Calculated properties

AlAs2Ga2P (space group Cm, no. 8), (001)-plane biaxial strain: -2%
functional: PET-OMAD-S (machine-learned potential)
volume: 21.4 Å³ per atom

wurtzite cadmium selenide
functional: LDA
volume: 27.3 Å³ per atom
expt.: volume 28.05 Å³/atom (diffraction)

Mg6S5Te (space group P3m1, no. 156)
functional: revPBE
volume: 25.8 Å³ per atom

Y3ReB7 (space group Cmcm)
functional: PET-OMat-S (machine-learned potential)
volume: 11.9 Å³ per atom
expt.: volume 11.86 Å³/atom (diffraction)